Computed values

| Crystal | Symmetry | Case | Functional | Remark | Result | expt. |
|---|---|---|---|---|---|---|
| SiSn | #51 | uniaxially strained by -2% along [010] | GFN1-xTB (tight binding) | - | energy relative to the unstrained cell 2.113 meV/atom; uniaxial stress, positive in tension -1.240 GPa | - |
| In3P2As | #21 | uniaxially strained by +1% along [010] | GFN1-xTB (tight binding) | - | volume 27 Å³/atom | - |
| Mg3Li2Au | #164 | (10-10) biaxial strain, ε = +1.5% | PET-OMat-S (machine-learned potential) | - | volume 19 Å³/atom | - |
| Cd4HfSnO8 | #10 | - | r²SCAN | - | mean electron effective mass 0.22 m_e | - |
| MgCa2TeO6 | Fm-3m | - | PBEsol | - | formation energy -2.3 eV/atom | - |
| Fe | Fm-3m | - | PBEsol | doubtful | density of states within about 0.2 eV of the Fermi level 1.631 states/eV per atom; mean Fermi velocity 3.748 10⁵ m/s; shear modulus (Hill average) 189.5 GPa; Young's modulus (Hill average) 474.8 GPa; elastic constant C11 472.1 GPa; elastic constant C12 243.7 GPa | Fe (Im-3m): shear modulus = 81.6 GPa (293 K), Young's modulus = 210 GPa (welded) |
| Rb2SnClI5 | #107 | pressurized to 2 GPa | PBE | - | volume 38 Å³/atom | - |
| GeSiO4 | #18 | - | PET-OMAD-S (machine-learned potential) | - | volume 8 Å³/atom | - |
| In2Ga2AlSb5 | #44 | (001) biaxial strain, ε = -3% | PBE | - | lattice constant a 4.387 Å; lattice constant b 21.89 Å; lattice constant c 6.554 Å; density 5.303 g/cm³; mean distance to the nearest neighbour 2.701 Å; shortest distance from Al to its first shell of neighbours 2.671 Å | - |
| Mg3Cd3SeTe5 | #156 | (10-10) biaxial strain, ε = +3.6% | PBE0@PBE | - | computed smallest direct gap 1.808 eV | - |
| CoPdNi2Si8 | #8 | (001) biaxial strain, ε = +0.8% | r²SCAN | - | computed band gap 0.0 eV | - |
| MnRuPtNi9 | #99 | - | PBEsol | - | volume 11 Å³/atom | - |
| LaYH6O6 | P-6 | - | PBEsol | doubtful: the cell is unstable against strain in DFT | elastic constant C11 106.5 GPa; elastic constant C12 45.73 GPa; elastic constant C13 53.73 GPa; elastic constant C33 152.2 GPa; elastic constant C44 -94.63 GPa | - |
| TaNbAsP | #8 | uniaxially strained by -0.75% along [010] | PBEsol | - | computed band gap 0.0 eV | - |
| C40 CrSi2 | P6222 | at 4.5 GPa | rSCAN | - | volume 11 Å³/atom | CrSi2 (P6422) at ambient pressure: volume = 12.02 Å³/atom (diffraction) |
| Mg2SnSiO6 | #146 | uniaxially strained by -3% along [0001] | HSE06@PBE | - | computed band gap 5.2 eV | - |